PBEsol predicts that Cu2MnGaTe4 [I-4, no. 82] (-1.6% biaxial strain in the (001) plane) has a DOS near EF (about ±0.2 eV) of 0.281 states/eV per atom, a spin polarization near the Fermi level of 98.66 %, a maximum site-projected spin moment of 3.754 μB, an energy difference ΔE with respect to the unstrained lattice of 1.868 meV per atom and a half-trace of the in-plane stress tensor (compression negative) of -0.771 GPa.
PBE predicts that Zr2MoRu3Si3 [Amm2, no. 38] (+2% uniaxial strain along [100], other dimensions held) has a DOS near EF (about ±0.2 eV) of 0.589 states/eV per atom.
PBE gives HfZrW2Mo2 [Imm2, no. 44] a DOS near EF (about ±0.2 eV) of 0.488 states/eV per atom.
Measurements on unstrained CoNi3 (alloy, Fm-3m) find an ordered moment of 1.9 μB (for Co, neutron diffuse scattering). vdW-DF-cx gives CoNi3 [Cmmm] (-1% biaxial strain in the (001) plane) a DOS near EF (about ±0.2 eV) of 1.373 states/eV per atom, a mean Fermi velocity ⟨vF⟩ of 2.427 10⁵ m/s, a spin polarization near the Fermi level of -77.54 % and a maximum site-projected spin moment of 1.629 μB.